Formula  Space group  System  Method  Calculated electronic band gap [eV]  expt.
BaCu2HfSe4  I222  (001) surface, 4.2 Å film  HSE  3.2  -
Mo3NbW  #107  -  HSE03+SOC  0.0  -
Ba2Se3  #109  (110) facet, 12.8 Å film  r²SCAN  1.4  -
FePtSb2Ti2  #122  (110) facet, 4.3 Å film  vdW-DF3-opt2  0.2  -
Au5InPd6  #71  (001) facet, 6.2 Å film  HSE  0.0  -
Nb3SBr7  P3m1  sheet, 3 layers  r2SCAN+D3(BJ)  0.0  -
AuCuO2  #194  (10-10) facet, 12.9 Å film  HSE  0.0  -
D019 SnTi3  -  (10-10) facet, 15.2 Å film  rev-vdW-DF2  0.0  -
Ce2AuP2O  C2/m  -  GGA-PBEsol  0.0  -
FeCo3Ni2  P3m1  (11-20) surface, 7.4 Å film  HSE  0.0  -
AuInTe2  #121  -  DD-RSH-CAM  1.9  -
Ag2CuPS4  I-4  (100) surface, 11.1 Å film  HSE03  2.5  -
In4Al2P3As3  Cm  -  HSE  1.3  -
NbTe2  #187  atomically thin sheet, 1 layer  HSE06+D3(BJ)  0.0  bulk NbTe2 (C2/m): band gap 0 eV (a metal, no gap)
ordered CdS0.2Se0.4Te0.4  #8  (010) facet, 8.8 Å film  HISS  2.5  -
Al5Ni2TaTi2  #127  (100) facet, 8.6 Å film  HSE12s  0.0  -
GaMg3  #63  -  M06-SX  0.0  -
Hf5AlPb2  I4/mcm  (101) surface, 12.3 Å film  HSE03  0.0  -
Al2As2Ga4N3P  #146  -  HSE  0.0  -
Sc5As4Se  Immm  (010) surface, 8.1 Å film  GGA-PBEsol  0.0  -
ordered Cd0.2Hg0.8Se0.3S0.5Te0.2  #5  -  r2SCAN+D3(BJ)-ATM  0.0  -
Nb4VW3  #65  -  HISS  0.0  -
Ga2InSn  #129  (100) facet, 9.8 Å film  TM  0.0  -
ordered Sc0.25In0.25Al0.5N  #12  (010) facet, 6.1 Å film  r²SCAN  0.9  -
Ba2InGaO5  Cm  -  HSE  3.5  -
TlNiGaF6  P312  (11-20) surface, 5.2 Å film  HISS  6.4  -
AgBO2  #15  -  HSE06+D3  3.3  -
Ba2IP  #166  (11-20) facet, 9.4 Å film  HSE  1.9  -
F7In3Te  #8  -  r2SCAN+D3(BJ)  2.7  -
AuCsF6  #148  (11-20) facet, 11.9 Å film  HSE  4.6  -
AgAl9Pd5  #146  -  HSE  0.0  -
Al3As2PS3Zn3  #8  -  GGA-PBEsol  1.4  -